crystal & space group & system & method & remark & result & lab value \\
\hline
AlGa$_4$NAs$_4$ & R3m & - & r2SCAN meta-GGA & - & density ρ 5.054 g/cc; average nearest-neighbor distance 2.287 Å; unit cell dimension a 3.873 Å; unit-cell parameter c 47.00 Å; average distance from the N site to its 4 nearest neighbors 2.187 Å & - \\
Si$_7$C & Amm2 & -3% biaxial strain in the (010) plane, other dimensions held & DFT (PBEsol) & - & DOS within ~0.2 eV of E$_F$ 0.149 states/eV per atom; ΔE vs. the undeformed cell 22.64 meV/atom; half-trace of the in-plane stress tensor (compression negative) -7.246 GPa & - \\
Sn$_2$Si$_3$C$_4$Ge & R3m & at 4.5 GPa & HSEsol & - & DOS within ~0.2 eV of E$_F$ 0.087 states/eV per atom & - \\
MgZnSi2O6 & I222 & - & SevenNet-0 (machine-learned potential) & - & arithmetic mean of the Voigt and Reuss shear moduli 31.75 GPa; isotropic Young's modulus in the Voigt–Reuss–Hill (VRH) scheme 87.58 GPa; maximum zone-centre phonon frequency ω$_{max}$ of the modelled cell 1074 cm⁻¹; ΔE$_{mix}$ vs. Ibam ZnSiO$_3$ and Ibam MgSiO$_3$ -1.570 meV/atom; VRH Poisson's ratio 0.379; polycrystalline P-wave velocity 7.652 km/s & - \\
Hg$_3$CdS$_3$Te & R3m & - & PET-MAD-S 1.6 (machine-learned potential) & - & E$_{form}$ -0.33 eV atom⁻¹ & - \\
ZnSn$_2$PbS$_4$ & Cm & - & r2SCAN meta-GGA & without LO-TO splitting & highest Γ-point phonon frequency 322 cm⁻¹ & - \\
rhombohedral WS$_2$ & - & - & r2SCAN0 & - & calculated lowest direct band-gap energy E$_{dir}$ 3.102 eV & smallest direct gap 2.06 eV (3R, 77 K, A exciton transition energy, exciton binding not added) \\
Al$_3$NiNb$_2$ & R-3m & - & DFT (PBEsol) & - & bulk elastic modulus 168 GPa & - \\
Bi2Te3-type In2Te3 & R-3m & +2.4% uniaxial strain along [0001], other dimensions held & r2SCAN+D3(BJ) & - & lowest zone-centre optic mode frequency (negative when imaginary) -52.57 cm⁻¹ & - \\
Al$_2$In$_3$As$_3$Sb$_2$ & R3m & +3% biaxial strain in the (10-10) plane & PBEsol+D3(BJ) & - & calculated band gap 0.00 eV & - \\
Ca4PBiBr2 & P2/m & - & HSE06 hybrid DFT & - & mean atomic volume 30.4 Å3/atom & - \\
ordered Ga$_{0.25}$Al$_{0.75}$N & C2/m & -1% biaxial strain in the (001) plane & HSE12 & - & calculated lowest direct band-gap energy E$_{dir}$ 5.660 eV & Ga0.25Al0.75N (alloy, wurtzite, P63mc): band gap 5.25 eV (film, 300 K, deep-UV photoluminescence) \\